1. Pb3SSe2 (P-3m1, #164), ε_biax = +1.5% in the (0001) plane, all other strains zero: PBEsol0 computed minimum direct band gap 1.300 eV
2. In2GaSe2S (P3m1, #156), +1.2% [1-100]/[0001] shear strain: rev-vdW-DF2 computed minimum direct band gap 0.314 eV
3. SrSn3Ti4O12 (Amm2): HSE06 computed minimum direct band gap 2.379 eV
4. Na2SrBe2F8 (R-3m, #166), +2.4% [11-20]/[1-100] shear strain: PBEsol (remark: doubtful: the cell's symmetry or starting geometry may have kept it from a lower structure) computed minimum direct band gap 7.015 eV
5. SnZnSe2 (P3m1, #156): BEEF-vdW computed minimum direct band gap 0.786 eV
6. Ge3Bi2Te6 (R-3m, #166), +1.8% [1-100]/[0001] shear strain: HSE06 computed minimum direct band gap 1.008 eV; vs experiment: unstrained Ge3Bi2Te6 (R-3m): band gap = 0.24 eV (0 K, intrinsic conductivity against temperature)
7. C30H36Br2N2O4 (P-1, #2), 1 GPa: r2SCAN+D3(BJ) computed minimum direct band gap 2.014 eV
8. CsZnCoH6 (P312, #149): HSEsol computed minimum direct band gap 3.524 eV, hole effective mass m_h* harmonically averaged over directions 0.704 m0